First-principles data

CdGeN2 (R3m) | PET-OMAD-S (machine-learned potential) | bulk modulus B0 127 GPa
CdZn3Se4 (Amm2) | PBE+D4 (remark: without LO-TO splitting) | highest optical phonon frequency at Γ 239 1/cm
GeSb2Se2Te2 (I-4m2) | PBE | ΔEf -0.06 eV per atom
PbZrO2Se (P4mm) | PBE (remark: doubtful) | effective mass of electrons 0.61 m_e
Y2HfSiO7 (Cm), uniaxially strained by +1% along [001] | LDA | distance from silicon to the furthest atom in its first coordination sphere 1.670 Å | mean transverse strain ε_trans -0.318 %
TlGaTe2, freestanding sheet | PBE+D3 | lowest optical phonon frequency at Γ (imaginary shown as negative) 28.27 1/cm
La2TiMnO6 (P4/mmm) | PBE | net magnetic moment μ 0.29 Bohr magnetons per atom
LuNi2B (P6_222) | PBE | atomic volume 13.0 Å³ per atom
VW2NbS8 (Pmm2), -1.5% biaxial strain in the (010) plane | PBE+D3(BJ) (remark: doubtful) | average DOS within approximately ±0.4 eV of the Fermi level 0.443 states/eV per atom | maximum atom-resolved spin moment 0.001 μ_B | degree of spin polarisation around EF -1.50 %
Tb4IrNi6Ge6 (Im-3m) | PBE (remark: 4f levels left out) | calculated E_CBM − E_VBM over the mesh k-points only (may exceed the true Eg, taken as 0 if below 0.1 eV) 0.00 eV
Ag6V2O7 (P2/c) | r2SCAN | maximum atom-resolved spin moment 0.000 μ_B
hexagonal CdSe | PBEsol | atomic volume 28.1 Å³ per atom; vs measured: volume 28.05 Å³/atom (diffraction)
GeSiCSn (Pmm2) | PBEsol | a 3.143 Å | lattice constant b 4.039 Å | c lattice constant 5.641 Å | ρ_calc 5.366 g/cc | mean NN distance 2.104 Å | d_min(Sn–first shell) 2.258 Å
AuSi2N3 (Cmc2_1), -1.2% isotropic strain within the (100) plane | PBEsol | strain energy 3.600 meV/atom | avg. in-plane stress (+ = tension) -3.869 GPa
TaVO5 (P21/m), at 4.5 GPa | r2SCAN | calculated bandgap energy 1.87 eV
Ag2Ga2SeS3 (P1), -1.2% isotropic strain within the (001) plane | PBEsol | strain energy 1.881 meV/atom | avg. in-plane stress (+ = tension) -1.056 GPa